mBJ predicts that PbMgS2 (#156) has a conduction-band effective mass of 0.65 m₀.
GGA-PBE gives Hg2SSe (P3m1) (-1% biaxial strain in the (0001) plane) a V/N of 28.6 Å^3/atom.
PET-OMAD-S+D3(BJ) (machine-learned potential) gives TiAsCl (P3m1) (+0.5% biaxial strain in the (0001) plane) a V/N of 18.6 Å^3/atom.
GGA-PBEsol predicts that Pt7Ag (#225) (remark: without LO-TO splitting) has a highest phonon wavenumber at q = 0 (without LO–TO splitting) of 218 1/cm.
WC gives TaSi3C2Ge2 (#156) (remark: doubtful: it includes the strain energy of another functional's geometry) an E_form of 0.18 eV/atom.
r2SCAN+rVV10 gives iron monoselenide (FeSe) (#129) (remark: doubtful: it includes the strain energy of another functional's geometry) an E_form of -0.04 eV/atom. In the lab, it shows a formation enthalpy of -75.3 kJ/mol (298 K).
HSE03 gives ordered Ge0.75Si0.25 (#8) a calculated smallest direct gap of 0.850 eV.
GGA-PBEsol gives a sheet of WTe2 (-1.6% uniaxial strain in its plane, at right angles to a shortest lattice vector) an E_vac − E_VBM of 4.74 eV.
GGA-PBEsol predicts that AlB2-type TaB2 (P6/mmm) has a V/N of 9.1 Å^3/atom. Measurements on it find a volume of 8.98 Å³/atom (diffraction).
PET-OMat-S (machine-learned potential) predicts that CeYCo6B4 (#191) has an E_form of -0.49 eV/atom.
GGA-PBEsol predicts that AuLiGa (F-43m) has an E_form of -0.33 eV/atom.
GGA-PBEsol predicts that Pb2HfTiO6 (P4mm) (-0.5% uniaxial strain along [001]) has a V/N of 13.2 Å^3/atom.
r²SCAN predicts that ordered Zr0.5Ti0.5Si2 (#38) ([010] axis strained uniaxially by +1%) (remark: doubtful: it includes the strain energy of another functional's geometry) has a total energy per atom referenced to zero strain of 2.049 meV atom⁻¹.
GGA-PBEsol predicts that ScTiInC (#187) (applied [0001]–[11-20] shear of +1.8%) has a mean nearest-neighbour distance of 2.386 angstrom, a min. Ti–1NN distance of 2.108 angstrom and a distance from Ti to its farthest first-shell neighbor of 2.112 angstrom.
GGA-PBE gives Zr5CuSb3 (#193) a V/N of 20.9 Å^3/atom.
optB88-vdW gives a sheet of CuAlTe2 (+6% uniaxial strain in its plane, at right angles to a shortest lattice vector, other dimensions held) a conduction-band effective mass of 0.21 m₀.